Calculated properties

Al2SSe2 (space group Cc), uniaxial strain ∥ [001]: -0.5% / HSE06 / electron effective mass m*: 0.26 m₀
Pt2Ni9Ge (space group I4/mmm), I4/mmm ordered phase, 67% dissimilar pairs / r2SCAN+rVV10 / density of states N(E) averaged over approximately EF ± 0.4 eV: 0.916 states/eV per atom / spin polarization around the Fermi energy: -56.22 % / highest spin moment of any atom: 0.826 Bohr magnetons
Tl2Se (thallium(I) selenide) (space group P-3m1), in the unit cell of In2Se / LDA (VWN) / density of states N(E) averaged over approximately EF ± 0.2 eV: 0.192 states/eV per atom
C2H4N4 (space group P2_1/c), P = 1.5 GPa / GW (G0W0 from HSE06) / theoretical band gap: 8.2 eV
bismuthinite (bismuth sulfide) / r2SCAN+D3(BJ) / cell volume per atom: 25 Å^3/atom [experiment: volume = 24.91 Å³/atom (diffraction)]
Tl2NbSCl5 (space group I4mm) / r2SCAN / formation enthalpy: -1.3 eV/atom
Ni2B (dinickel boride) (space group I4/mcm), sheared by +6.75% between the [001] and [100] axes / r2SCAN / mean nearest-neighbour distance: 2.061 angstrom / shortest B–X distance (X in the first shell): 2.061 angstrom / longest B bond length in the first coordination shell: 2.164 angstrom
Co2Cu5Ni5 (space group C2/m), +1.5% equibiaxial strain in (001), other strain components zero / HSE06 / theoretical band gap: 0.0 eV
TaMoNiAl9 (space group R3), P = 20 GPa / rMS-RPBEl / density of states N(E) averaged over approximately EF ± 0.4 eV: 0.405 states/eV per atom
Y4SnAsS2 (space group P2/m) / r2SCAN / density of states N(E) averaged over approximately EF ± 0.2 eV: 0.277 states/eV per atom / G_VRH: 48.61 GPa / polycrystalline Young's modulus (Hill): 120.0 GPa / Poisson's ratio (Voigt–Reuss–Hill average): 0.235 / isotropic aggregate VP: 5.185 km s⁻¹ / polycrystalline shear wave velocity: 3.052 km s⁻¹
Ba2LaTaO6 (space group R-3), +0.75% uniaxial strain along [1-100] / r2SCAN / cell volume per atom: 16 Å^3/atom
TiBr2Cl (space group Amm2), -0.5% equibiaxial strain in (100) / HSE06+D3 / longest Br bond length in the first coordination shell: 2.595 angstrom / relative change in the (100) interplanar spacing: 0.048 %